Calculated properties

Crystal, Space group, System, measured, Functional, Remark, Result
monoclinic PdNi₂Pt₄Fe, Pm, -, -, LDA, -, DOS within ~0.2 eV of E_F 1.246 states/eV per atom; electron spin polarization in an energy window around E_F -47.83 %; largest local spin magnetic moment μ_spin 2.979 μ_B
rhombohedral Mn₄C₃O, R3̄m, -, -, vdW-DF-C09, -, DOS within ~0.2 eV of E_F 0.717 states/eV per atom; electron spin polarization in an energy window around E_F -18.50 %; largest local spin magnetic moment μ_spin 2.707 μ_B
tetragonal Al₄Nb₂Lu, I4/mmm, -, -, N12-SX, -, DOS within ~0.2 eV of E_F 0.303 states/eV per atom
tetragonal Mn₂YbGe₂, I4/mmm, +1.6% isotropic strain within the (001) plane, "Mn2YbGe2 (I4/mmm): ordered moment 3.03 μB (for Mn, at 10 K, by neutron diffraction, on a powder)", LDA+SOC, not the ground state; 4f moments left out, DOS within ~0.2 eV of E_F 0.809 states/eV per atom; largest local spin magnetic moment μ_spin 2.382 μ_B; maximum on-site orbital magnetic moment (absolute value) 0.022 μ_B
tetragonal NiPd₄Ru₄, I4/mmm, +2% axial strain in the [001] direction, -, r2SCAN+rVV10, -, DOS within ~0.2 eV of E_F 1.448 states/eV per atom
D019 Co₃Mo, P6₃/mmc, -, -, LDA, -, DOS within ~0.2 eV of E_F 1.057 states/eV per atom; largest local spin magnetic moment μ_spin 0.001 μ_B
orthorhombic Ni₃Y₂, Cmce, at the lattice parameters of Sc₂Ni₃, -, r2SCAN+rVV10, -, DOS within ~0.2 eV of E_F 0.518 states/eV per atom
orthorhombic Ga₂Zn₄La, Cmmm, at 5 GPa, -, LDA, -, DOS within ~0.2 eV of E_F 0.313 states/eV per atom
trigonal AgCu₄Ir, P3m1, +3% axial strain in the [112̄0] direction, -, WC, "doubtful: the average over energy may be far from the value at the Fermi level itself, and can even change the other way", DOS within ~0.2 eV of E_F 0.546 states/eV per atom
Ti4PbSiC2, P-6m2, -, -, HSE12s, -, DOS within ~0.2 eV of E_F 0.322 states/eV per atom
tetragonal Ag₅ScAs, P4/mmm, +2% isotropic strain within the (001) plane, -, HSE06, -, DOS within ~0.2 eV of E_F 0.354 states/eV per atom; E(ε) − E(0) 3.695 meV per atom; average in-plane stress (tensile positive) 1.331 GPa
tetragonal Ru₃CuNi₂Pt₂, I4mm, -, -, MS0, -, DOS within ~0.2 eV of E_F 1.353 states/eV per atom
Au3Bi, Pmmn, -, -, HSE06, -, DOS within ~0.2 eV of E_F 0.307 states/eV per atom
trigonal In₄NAs₃, P3m1, +2% axial strain in the [0001] direction, -, PBEsol, -, DOS within ~0.2 eV of E_F 0.120 states/eV per atom; E(ε) − E(0) 2.987 meV per atom; tension-positive uniaxial stress 1.886 GPa
orthorhombic Sc₅AsO₄, Immm, -, -, LDA, -, DOS within ~0.2 eV of E_F 0.483 states/eV per atom
hexagonal FeNbAs, P6̄2m, -, -, r²SCAN, not the ground state; doubtful: it relaxed to a cell whose proportions differ from the given one's by over 8%, DOS within ~0.2 eV of E_F 0.427 states/eV per atom; electron spin polarization in an energy window around E_F 14.86 %; arithmetic mean of the Voigt and Reuss shear moduli 78.06 GPa; polycrystalline Young's modulus (Hill) 205.3 GPa; elastic stiffness constant C11 262.3 GPa; elastic stiffness constant C12 129.0 GPa
C40 VSi2, P6222, -0.5% biaxial strain in the (11-20) plane, -, SCAN, -, DOS within ~0.2 eV of E_F 0.539 states/eV per atom
orthorhombic Ag₃Re₅, Cmm2, -, -, rMS-RPBEl, -, DOS within ~0.2 eV of E_F 0.759 states/eV per atom
monoclinic Cu₇Ni₃, C2/m, +1% isotropic strain within the (010) plane, -, r²SCAN, -, DOS within ~0.2 eV of E_F 0.566 states/eV per atom; E(ε) − E(0) 1.102 meV per atom; average in-plane stress (tensile positive) 1.556 GPa
orthorhombic Ta₃Hf₃Si₄, Amm2, -, -, PBEsol, -, DOS within ~0.2 eV of E_F 0.303 states/eV per atom
cubic CrV₄Ti, F4̄3m, -, -, HSEsol, -, DOS within ~0.2 eV of E_F 1.100 states/eV per atom
cubic NiGe, P2₁3, -, -, r²SCAN, -, DOS within ~0.2 eV of E_F 0.386 states/eV per atom
orthorhombic Al₄CuRu₃, Pmmm, -, -, PBEsol, -, DOS within ~0.2 eV of E_F 0.257 states/eV per atom
tetragonal Pt₂MnHf, P4/mmm, -, -, WC, -, DOS within ~0.2 eV of E_F 0.545 states/eV per atom; mean carrier speed at the Fermi energy 3.911 10⁵ m/s; electron spin polarization in an energy window around E_F -83.25 %; largest local spin magnetic moment μ_spin 2.844 μ_B; E_MAE (easy axis > 0) 0.448 meV per atom; K_u 4.647 MJ/m³
orthorhombic Sn₂ZnSr, Cmcm, at the lattice parameters of SrAuSn₂, -, AM05, -, DOS within ~0.2 eV of E_F 0.338 states/eV per atom
Pd7Ge, Fm-3m, +1.2% biaxial strain in the (001) plane, -, optB88-vdW, -, DOS within ~0.2 eV of E_F 1.305 states/eV per atom
cubic PtIrTi₆, Pm3̄, -, -, v2-sregTM, -, DOS within ~0.2 eV of E_F 1.305 states/eV per atom
monoclinic Al₃Ag₂Y₂, C2/m, -, -, PBEsol, -, DOS within ~0.2 eV of E_F 0.496 states/eV per atom
Hf2Si, I4/mcm, -, -, HSE06, -, DOS within ~0.2 eV of E_F 0.254 states/eV per atom
tetragonal In₅RhHf, P4/mmm, -, -, LDA, -, DOS within ~0.2 eV of E_F 0.408 states/eV per atom
tetragonal CuFe₂Zr₃, P4/mmm, -, -, PBEsol, -, DOS within ~0.2 eV of E_F 0.754 states/eV per atom
La3B2C2N2, C2/m, -0.5% biaxial strain in the (100) plane, -, PBEsol, -, DOS within ~0.2 eV of E_F 0.221 states/eV per atom; E(ε) − E(0) 0.461 meV per atom; average in-plane stress (tensile positive) -0.900 GPa